Computed values

Ga8P7As (No. 146) was studied in PBE, where its enthalpy of formation equals -0.24 eV/atom.

Within PBE, Sr2BiNbO6 (Pmm2) (remark: doubtful: it includes the strain energy of another functional's geometry) is found to have an enthalpy of formation of -2.33 eV/atom.

Within PBE, a freestanding sheet of WSeTe is found to have an enthalpy of formation of -0.30 eV/atom.

Within PBEsol, Ge3S2Te (No. 164) (remark: doubtful: it includes the strain energy of another functional's geometry) is found to have an enthalpy of formation of -0.19 eV/atom.

Within PBEsol, ZrSi2O6 (No. 21) is found to have an enthalpy of formation of -2.98 eV/atom.

Within SevenNet-l3i5 (machine-learned potential), CsGaF4 (I-4m2) is found to have an enthalpy of formation of -2.72 eV/atom.

Within PBE+U, Ba4GdAs2P2 (No. 64) is found to have an enthalpy of formation of -1.10 eV/atom.

B2 TiCu (Pm-3m) was studied in AM05 (remark: doubtful), where its enthalpy of formation equals -0.02 eV/atom. Experiment gives TiCu (P4/nmm) a formation enthalpy of -22.25 kJ/mol (calorimetry).

Ir2TlPb2 (No. 164) was studied in PBEsol, where its enthalpy of formation equals 0.34 eV/atom.

CoNiSi4 (No. 166) was studied in PBE, where its enthalpy of formation equals -0.39 eV/atom.

PdNiSn2 (No. 26) was studied in SevenNet-l3i5 (machine-learned potential), where its enthalpy of formation equals -0.36 eV/atom.

Mg3CdZn4Te8 (No. 6) was studied in PBE, where its enthalpy of formation equals -0.60 eV/atom.

Rb2WCl6 (No. 225) was studied in SevenNet-l3i5 (machine-learned potential), where its enthalpy of formation equals -1.43 eV/atom. Measurements on it find a formation enthalpy of -1429 kJ/mol (single crystal, 298 K).

InCu2BiSb2 (No. 160) was studied in PET-OMat-S (machine-learned potential), where its enthalpy of formation equals 0.07 eV/atom.

Within r²SCAN, CuPt (P-6m2) (remark: doubtful: it includes the strain energy of another functional's geometry) is found to have an enthalpy of formation of -0.16 eV/atom.

Cu9In2Sn (No. 164) was studied in SCAN (remark: doubtful: it includes the strain energy of another functional's geometry), where its enthalpy of formation equals 0.03 eV/atom.